tricobalt nitride (P-6m2) was studied in PBEsol, where its a equals 2.570 Å, its cell length c equals 6.408 Å, its calculated density equals 8.643 g/cm³ and its mean nearest-neighbor separation equals 2.055 Å. As measured, Co3N (P6322) has a density of 7.884 g/cm³ (X-ray density).

gallium orthovanadate (P2/c) was studied in HSE06 (remark: without LO-TO splitting), where its maximum zone-center phonon frequency (no LO-TO splitting) equals 869 cm⁻¹.

Hf5AlC2 (P-6m2) was studied in PBEsol (remark: doubtful), where its λep equals 0.611.

ordered CsSnTe2.5S0.5 (P1) was studied in PBEsol, where its mean shortest distance from Te to any other atom equals 2.731 Å.

HgF2 (Fm-3m) was studied in mBEEF, where its V/N equals 14.8 Å³/atom. When it is measured, the volume is 14.17 Å³/atom (diffraction).

NaSrP (P4/nmm) was studied in PBEsol, where its bulk modulus K equals 26 GPa.

Within AM05, titanium(IV) oxide (Pna2_1) is found to have a V/N of 24.3 Å³/atom. Measurements on TiO2 (P42/mnm) find a volume of 10.41 Å³/atom (diffraction).

ordered ZnS0.5Se0.5 (P-4m2) was studied in r2SCAN, where its minimum optical phonon frequency ω_min at the Γ point (imaginary modes negative) equals 64.23 cm⁻¹.